r2SCAN+rVV10 run on triclinic Ge2SbS3 [No. 2], antimony-site tellurium, 1 in 6 finished: lattice parameter a = 3.561 angstrom, b-axis lattice constant = 7.506 angstrom, cell length c = 10.57 angstrom, doped-site bond distance d_avg, averaged over the 2 nearest neighbours = 2.505 angstrom, change in cell volume per atom = 0.117 %
r2SCAN run on trigonal BaCu2GeS4 [No. 152], sulfur-site arsenic (site 1 of 2), 1 in 36 finished: lattice parameter a = 6.235 angstrom, cell length c = 15.50 angstrom, doped-site bond distance d_avg, averaged over the 3 nearest neighbours = 2.344 angstrom, change in cell volume per atom = 0.469 %
r2SCAN run on tetragonal SrNi4In2 [No. 140], indium-site lead, 1 in 8 finished: lattice parameter a = 7.890 angstrom, cell length c = 7.849 angstrom, doped-site bond distance d_avg, averaged over the 8 nearest neighbours = 2.697 angstrom, change in cell volume per atom = 0.465 %
HSE06 run on monoclinic LaY2Lu3O9 [No. 8] finished: lattice parameter a = 14.07 angstrom, b-axis lattice constant = 3.473 angstrom, cell length c = 8.641 angstrom
PBEsol run on tetragonal UGeTe [No. 139] finished: lattice parameter a = 4.072 angstrom, cell length c = 16.86 angstrom, ρ = 10.42 g/cm³, average distance from each atom to its closest neighbor = 2.947 angstrom, minimum distance between any two atoms = 2.879 angstrom [measured: a = 4.106 Å (tetragonal), density 9.81 g/cm³ (tetragonal, X-ray density)]
r2SCAN run on Li2SnS3 [C2/c] finished: lattice parameter a = 6.421 angstrom, b-axis lattice constant = 11.12 angstrom, cell length c = 12.45 angstrom [measured: a = 6.396, b = 11.089, c = 12.416 Å (single crystal, single-crystal X-ray diffraction, on the paper's own axes)]
PBEsol run on Ta3TiC4, (11-20) film, about 8 Å thick ({110} on the underlying cubic axes) finished: lattice parameter a = 5.402 angstrom, b-axis lattice constant = 10.32 angstrom, average distance from each atom to its closest neighbor = 2.117 angstrom, thickness between the outermost atoms = 6.299 angstrom
r2SCAN run on VW [Pm-3m], Mo substituting for V, 1 in 16 finished: lattice parameter a = 3.072 angstrom, doped-site bond distance d_avg, averaged over the 8 nearest neighbours = 2.675 angstrom, change in cell volume per atom = 0.582 %
r2SCAN+D3(BJ) run on orthorhombic CuGeO3, germanium-site arsenic, 1 in 8 (remark: not the ground state) finished: lattice parameter a = 8.250 angstrom, b-axis lattice constant = 2.947 angstrom, cell length c = 4.873 angstrom, doped-site bond distance d_avg, averaged over the 4 nearest neighbours = 1.706 angstrom, change in cell volume per atom = 0.974 %
HSE06 run on ScSeS [P-1] finished: lattice parameter a = 3.890 angstrom, b-axis lattice constant = 5.162 angstrom, cell length c = 6.971 angstrom, ρ = 4.032 g/cm³, average distance from each atom to its closest neighbor = 2.475 angstrom, minimum distance between any two atoms = 2.378 angstrom
r2SCAN run on trigonal BaMgCu2Si2 [No. 164] finished: lattice parameter a = 4.191 angstrom, cell length c = 7.705 angstrom
r2SCAN run on monoclinic Nb2PtSi2 [No. 12], platinum-site cobalt, 1 in 6 finished: lattice parameter a = 10.06 angstrom, b-axis lattice constant = 3.742 angstrom, cell length c = 9.280 angstrom, doped-site bond distance d_avg, averaged over the 4 nearest neighbours = 2.261 angstrom, change in cell volume per atom = -1.466 %
HSE06 run on monoclinic Ba2NbN3 [No. 15] finished: lattice parameter a = 6.166 angstrom, b-axis lattice constant = 11.79 angstrom, cell length c = 13.24 angstrom, ρ = 5.653 g/cm³, average distance from each atom to its closest neighbor = 2.199 angstrom, β (conventional cell) = 91.36 degrees [measured: a = 6.132 Å (diffraction, on the paper's own axes)]
r2SCAN run on orthorhombic Zr3Fe [No. 63], iron-site ruthenium, 1 in 6 finished: lattice parameter a = 3.269 angstrom, b-axis lattice constant = 10.94 angstrom, cell length c = 9.003 angstrom, doped-site bond distance d_avg, averaged over the 6 nearest neighbours = 2.656 angstrom, change in cell volume per atom = 0.932 %
r2SCAN run on cubic Fe11Ge5 [No. 221] finished: lattice parameter a = 5.796 angstrom
r2SCAN run on tetragonal Ni2AuIn2 [No. 127], indium-site zinc, 1 in 12 finished: lattice parameter a = 6.875 angstrom, cell length c = 3.343 angstrom, doped-site bond distance d_avg, averaged over the 6 nearest neighbours = 2.510 angstrom, change in cell volume per atom = -1.314 %
r2SCAN run on trigonal Sc3PtAu2In3 [No. 157], indium-site zinc, 1 in 9 finished: lattice parameter a = 7.576 angstrom, cell length c = 3.584 angstrom, doped-site bond distance d_avg, averaged over the 4 nearest neighbours = 2.674 angstrom, change in cell volume per atom = -1.050 %
r2SCAN run on NbWS2Te2, atomically thin sheet finished: lattice parameter a = 3.422 angstrom, b-axis lattice constant = 5.926 angstrom, thickness between the outermost atoms = 3.937 angstrom
r2SCAN run on tetragonal Sc2Rh4Cu2B [No. 139] finished: lattice parameter a = 5.719 angstrom, cell length c = 7.481 angstrom
r2SCAN run on tetragonal BaCu2P2 [No. 129] finished: lattice parameter a = 4.291 angstrom, cell length c = 9.909 angstrom
r2SCAN run on Sr2Au5Al5 [Pmmm], Pd substituting for Au (next to 6 Al), 1 in 10 finished: lattice parameter a = 4.333 angstrom, b-axis lattice constant = 5.543 angstrom, cell length c = 9.939 angstrom, doped-site bond distance d_avg, averaged over the 6 nearest neighbours = 2.673 angstrom, change in cell volume per atom = -0.744 %
r2SCAN run on GeSi7 [Pmn21], Sn substituting for Ge, 1 in 4 finished: lattice parameter a = 3.888 angstrom, b-axis lattice constant = 15.54 angstrom, cell length c = 5.485 angstrom, doped-site bond distance d_avg, averaged over the 4 nearest neighbours = 2.536 angstrom, change in cell volume per atom = 1.547 %
r2SCAN run on rhombohedral ordered Hf0.375Zr0.625N [No. 166], zirconium-site titanium (site 3 of 3), 1 in 10 finished: lattice parameter a = 6.430 angstrom, cell length c = 15.76 angstrom, doped-site bond distance d_avg, averaged over the 6 nearest neighbours = 2.261 angstrom, change in cell volume per atom = -1.128 %
r2SCAN run on monoclinic BiP [No. 10] finished: lattice parameter a = 4.460 angstrom, b-axis lattice constant = 3.983 angstrom, cell length c = 6.515 angstrom
PBEsol run on PdIn [Pm-3m], Ti substituting for In, 12.5% Ti finished: lattice parameter a = 3.233 angstrom, doped-site bond distance d_avg, averaged over the 8 nearest neighbours = 2.725 angstrom, change in cell volume per atom = -1.265 %
r2SCAN run on cubic MgHfPd2 [No. 225], hafnium-site manganese, 1 in 8 finished: lattice parameter a = 6.455 angstrom, doped-site bond distance d_avg, averaged over the 8 nearest neighbours = 2.809 angstrom, change in cell volume per atom = -0.947 %
r2SCAN run on tetragonal Cu2CdGeSe4, cadmium-site silver, 1 in 5 finished: lattice parameter a = 5.769 angstrom, cell length c = 11.04 angstrom, doped-site bond distance d_avg, averaged over the 4 nearest neighbours = 2.627 angstrom, change in cell volume per atom = -0.509 %
r2SCAN run on triclinic FePt3Ni2 [No. 2] finished: lattice parameter a = 5.406 angstrom, b-axis lattice constant = 5.921 angstrom, cell length c = 5.970 angstrom, ρ = 15.56 g/cm³, average distance from each atom to its closest neighbor = 2.557 angstrom, mean separation ⟨d⟩ between platinum and its 12 closest neighbors = 2.688 angstrom
HSE06 run on orthorhombic ZnGeO3 [No. 62], oxygen-site sulfur (4-fold site), 1 in 24 finished: lattice parameter a = 5.095 angstrom, b-axis lattice constant = 7.508 angstrom, cell length c = 5.013 angstrom, doped-site bond distance d_avg, averaged over the 4 nearest neighbours = 2.237 angstrom, change in cell volume per atom = 3.722 %
r2SCAN run on orthorhombic Ca2CoNi3As4 [No. 21], nickel-site palladium (4-fold site), 1 in 9 finished: lattice parameter a = 5.839 angstrom, b-axis lattice constant = 5.844 angstrom, cell length c = 9.626 angstrom, doped-site bond distance d_avg, averaged over the 4 nearest neighbours = 2.536 angstrom, change in cell volume per atom = 1.364 %
r2SCAN run on trigonal Sr3Fe2GaO9 [No. 164], iron-site vanadium, 1 in 6 finished: lattice parameter a = 5.421 angstrom, cell length c = 6.644 angstrom, doped-site bond distance d_avg, averaged over the 6 nearest neighbours = 1.884 angstrom, change in cell volume per atom = 0.443 %
r2SCAN run on rhombohedral BaHfS3 [No. 167], barium-site strontium, 1 in 6 finished: lattice parameter a = 7.080 angstrom, cell length c = 16.95 angstrom, doped-site bond distance d_avg, averaged over the 9 nearest neighbours = 3.325 angstrom, change in cell volume per atom = -0.673 %